Calculated properties

Compound; Space group; System; Theory; Remark; Result; expt.
titanium niobium sulfide TiNb3S8; P-3m1, #164; (0001)-plane biaxial strain: -3%; DFT-LDA; -; electronic DOS in a window of about ±0.4 eV centered on the Fermi energy 0.456 states/eV per atom; -
Hf3Pd4Si4; Immm; -; HSE06 hybrid DFT; -; cell volume per atom 15.8 A^3/atom; -
Cd7Se5Te2; R3m; -; HSE06 hybrid DFT; -; theoretical electronic band gap 0.96 eV; -
CBr2Se4; Pna21, #33; 1.5 GPa; r2SCAN+D3(BJ); -; cell volume per atom 24.7 A^3/atom; CBr2Se4 (Pna21) at ambient pressure: volume 26.82 Å³/atom (diffraction)
rubidium erbium vanadium oxide Rb3ErV2O8; P-3m1, #164; (11-20)-plane biaxial strain: +2.4%; GGA-PBEsol; not the ground state; cell volume per atom 17.7 A^3/atom; -
YNi4B; P6/mmm; at 2.5 GPa; r2SCAN meta-GGA; -; cell volume per atom 12.0 A^3/atom; -
lutetium gold phosphide LuAuP2; P4/nmm, #129; -; optB86b-vdW; -; electronic DOS in a window of about ±0.2 eV centered on the Fermi energy 0.339 states/eV per atom; -
Hf-Ir-Co compound Hf5Ir4Co; P4/mmm, #123; -; DFT-LDA; not the ground state; magnetic moment per atom 0.00 μ_B/atom; -